{"compound": "Mg3Ir2PdIn3 intermetallic", "space_group": "P-62m", "method": "DFT-PBEsol", "bulk modulus B0 [GPa]": 115}
{"compound": "Au3Zn2Al intermetallic", "space_group": "Cmmm", "system": "under 10 GPa", "method": "DFT (LDA)", "electronic density of states near the Fermi level (within about 0.2 eV) [states/eV per atom]": 0.207}
{"compound": "SrSnSSe", "space_group": "P4/mmm", "method": "MS0", "formation energy [eV per atom]": -1.3}
{"compound": "BAl3PSb3", "space_group": "R3m", "method": "OFR2", "electronic density of states near the Fermi level (within about 0.2 eV) [states/eV per atom]": 0.089}
{"compound": "Pd2PtAl3 intermetallic", "space_group": "P4/mmm", "method": "DFT-PBEsol", "bulk resistivity × MFP, basal plane [10⁻¹⁶ Ω m²]": 8.636, "ρ0 × λ (∥ c) [10⁻¹⁶ Ω m²]": 10.58, "Poisson's ratio (Voigt–Reuss–Hill average)": 0.366}
{"compound": "ScInN2", "space_group": "Pmmn", "system": "-3% uniaxial strain along [001]", "method": "DD-r²SCANH", "computed band gap [eV]": 3.0}
{"compound": "barium zinc silver germanide (BaZnAgGe2)", "space_group": "I-4m2", "method": "PET-OMAD-S (machine-learned potential)", "remark": "without LO-TO splitting", "maximum zone-center phonon frequency (no LO-TO splitting) [cm⁻¹]": 208}
{"compound": "CrCu3", "space_group": "Pm-3m", "method": "SevenNet-l3i5 (machine-learned potential)", "remark": "not the ground state", "longitudinal sound speed in the polycrystalline material [km s⁻¹]": 4.626, "shear sound speed (polycrystalline) [km s⁻¹]": 2.145, "Debye temperature from elastic constants [K]": 309.9}
{"compound": "baddeleyite-type NbNO", "space_group": "P21/c", "method": "DFT-PBEsol", "formation energy [eV per atom]": -1.9}
{"compound": "Zn2SnGeN4", "space_group": "I-4", "method": "DFT (LDA)", "hole effective mass (harmonic mean over directions) [mₑ]": 0.271}
{"compound": "InGa3N4", "space_group": "R3m", "system": "+1.5% shear strain between [1-100] and [11-20]", "method": "SevenNet-0 (machine-learned potential)", "strain energy [meV atom⁻¹]": 0.723, "shear stress [GPa]": 1.208}
{"compound": "Cd2Zn3SSe4", "space_group": "R3m", "method": "DFT-r2SCAN", "atomic volume [A^3/atom]": 24}
{"compound": "cesium rubidium vanadium oxide (CsRb2VO4)", "space_group": "I-42m", "system": "under 2.5 GPa", "method": "DFT-PBEsol", "atomic volume [A^3/atom]": 20}
{"compound": "SnSi7", "space_group": "Amm2", "method": "DFT-PBEsol", "remark": "without LO-TO splitting", "maximum zone-center phonon frequency (no LO-TO splitting) [cm⁻¹]": 487}
{"compound": "WCu3 intermetallic", "space_group": "Pm-3m", "method": "DFT-HSE06", "computed band gap [eV]": 0.0}
{"compound": "strontium nickel phosphide (Sr2Ni3P4)", "space_group": "P-4m2", "method": "PET-OMat-S (machine-learned potential)", "remark": "without LO-TO splitting", "maximum zone-center phonon frequency (no LO-TO splitting) [cm⁻¹]": 307}
{"compound": "spinel magnesium orthogermanate", "system": "(001) plane strained biaxially by -2%", "experiment": "unstrained Mg2GeO4 (Fd-3m): refractive index 1.769 (powder, at 589 nm, grain immersion in white light)", "method": "HSE06+BSE", "refractive index n at 589 nm with electron-hole interaction": 1.831}
{"compound": "HgCu4 intermetallic", "space_group": "I4/m", "system": "[110] axis strained uniaxially by +1%", "method": "SG4", "atomic volume [A^3/atom]": 13}
{"compound": "HfRuI2Br4", "space_group": "C2/m", "method": "r²SCAN+D3(BJ)", "atomic volume [A^3/atom]": 32}
{"compound": "InGa2Al3As6", "space_group": "P3m1", "system": "on the lattice of InGa2Al3P6", "method": "DFT-r2SCAN", "remark": "doubtful", "average ε∞": 9.052, "isotropically averaged refractive index n(λ → ∞)": 3.009}
{"compound": "AgZnVO4", "space_group": "I-4", "system": "+1.6% biaxial strain in the (100) plane, other dimensions held", "method": "SevenNet-0 (machine-learned potential)", "min. optical phonon freq. at Γ (imag. as negative) [cm⁻¹]": 49.01}
{"compound": "MgCu2SnSe4", "space_group": "I-4", "method": "SevenNet-0 (machine-learned potential)", "atomic volume [A^3/atom]": 25}
{"compound": "HgCd4STe4", "space_group": "R3m", "system": "(0001) plane strained biaxially by +1.6%", "method": "Stillinger-Weber (force field)", "atomic volume [A^3/atom]": 33}
{"compound": "NiPd3In2 intermetallic", "space_group": "P-3m1", "method": "DFT-r2SCAN", "atomic volume [A^3/atom]": 16}